| Crystal | Space group | System | Functional | Result | measured |
|---|---|---|---|---|---|
| Hf3SnO8 | P-43m | - | PBE | G_Hill 40.35 GPa; E_Hill 114.1 GPa; elastic stiffness c11 298.8 GPa; elastic stiffness c12 182.2 GPa; elastic stiffness c44 31.43 GPa | - |
| cubic LaAlO3 | - | - | PBEsol | G_Hill 140.3 GPa; E_Hill 343.8 GPa; elastic stiffness c11 363.3 GPa; elastic stiffness c12 131.6 GPa; elastic stiffness c44 159.4 GPa | - |
| BaAg2Se2 | I4/mmm, tetragonal | - | PBEsol | G_Hill 22.26 GPa; E_Hill 59.13 GPa; elastic stiffness c11 96.45 GPa; elastic stiffness c12 33.94 GPa; elastic stiffness c13 41.18 GPa | - |
| RuCo2PdSi8 | R3m | - | PET-OMat-S (machine-learned potential) | G_Hill 42.86 GPa; E_Hill 116.8 GPa; elastic stiffness c11 193.3 GPa; elastic stiffness c12 105.3 GPa; elastic stiffness c13 121.8 GPa; elastic stiffness c33 189.6 GPa | - |
| t-HfO2 | - | - | WC | G_Hill 67.08 GPa; E_Hill 181.5 GPa; elastic stiffness c11 402.4 GPa; elastic stiffness c12 244.0 GPa; elastic stiffness c13 73.13 GPa | HfO2 (P21/c): shear modulus 109.2 GPa (powder, sonic resonance at room temperature); HfO2 (phase not stated): Young's modulus 220 GPa |
| InN | - | - | PBEsol | G_Hill 53.85 GPa; E_Hill 142.7 GPa; elastic stiffness c11 215.0 GPa; elastic stiffness c12 108.0 GPa; elastic stiffness c13 89.23 GPa; elastic stiffness c33 223.2 GPa | C12 104 GPa (298 K); InN (P63mc): C11 225 GPa (film, grazing-incidence inelastic x-ray scattering), C13 108 GPa (film, grazing-incidence inelastic x-ray scattering), C33 265 GPa (film, grazing-incidence inelastic x-ray scattering) |
| ordered Mg0.25Cd0.25Zn0.5O | Pm, monoclinic | - | MACE-MPA-0 (machine-learned potential) | G_Hill 31.88 GPa; E_Hill 87.02 GPa; VRH Poisson's ratio 0.365; longitudinal wave velocity of the polycrystalline aggregate 5.397 km/s; aggregate shear-wave velocity VS 2.490 km/s; Debye temperature from elastic constants 351.8 K | - |
| Sb2SSeTe | R3m | - | PBE+D3 | G_Hill 24.55 GPa; E_Hill 60.78 GPa; elastic stiffness c11 88.64 GPa; elastic stiffness c12 25.03 GPa; elastic stiffness c13 23.85 GPa | - |
| zinc-blende GaN | F-43m, cubic | under 10 GPa | PET-OMat-S (machine-learned potential) | G_Hill 108.2 GPa; E_Hill 277.0 GPa; enthalpy relative to the P63/mmc phase -220.2 meV/atom | GaN (F-43m): Young's modulus 293 GPa (film, Berkovich nanoindentation); GaN (P63mc) at ambient pressure: shear modulus 123 GPa (isotropic average of measured elastic constants) |
| ScInAlN3 | P3m1, trigonal | - | PBEsol | G_Hill 127.1 GPa; E_Hill 318.1 GPa; elastic stiffness c11 404.9 GPa; elastic stiffness c12 134.2 GPa; elastic stiffness c13 99.70 GPa | - |
| ordered Mg0.5Zn0.5O | P3m1, trigonal | - | rigid-ion Morse (force field) | G_Hill 34.33 GPa; E_Hill 94.85 GPa; total-energy difference E − E_Pmn21 1.08 meV/atom | - |
| TiNbAl6 | P4/mmm, tetragonal | - | PET-OMat-S (machine-learned potential) | G_Hill 86.71 GPa; E_Hill 206.5 GPa; elastic stiffness c11 198.8 GPa; elastic stiffness c12 82.82 GPa; elastic stiffness c13 51.99 GPa; elastic stiffness c33 230.4 GPa | - |
| BiRhO2S | P4mm, tetragonal | - | MACE-MPA-0 (machine-learned potential) | G_Hill 20.97 GPa; E_Hill 58.70 GPa; elastic stiffness c11 181.4 GPa; elastic stiffness c12 70.76 GPa; elastic stiffness c13 68.87 GPa; elastic stiffness c33 117.1 GPa | - |
| Ge3C | P63mc, hexagonal | - | PET-OMat-S (machine-learned potential) | G_Hill 45.01 GPa; E_Hill 114.0 GPa; elastic stiffness c11 126.7 GPa; elastic stiffness c12 46.54 GPa; elastic stiffness c13 53.51 GPa; elastic stiffness c33 183.3 GPa | - |
| Ga4P2AsSb | Amm2 | - | PET-OMat-S (machine-learned potential) | G_Hill 38.25 GPa; E_Hill 94.44 GPa; VRH Poisson's ratio 0.235; Vickers hardness (empirical model) 5.775 GPa; longitudinal wave velocity of the polycrystalline aggregate 4.849 km/s; aggregate shear-wave velocity VS 2.855 km/s | - |
| CdCu5O6 | Cm, monoclinic | - | MACE-MPA-0 (machine-learned potential) | G_Hill 15.70 GPa; E_Hill 44.74 GPa | - |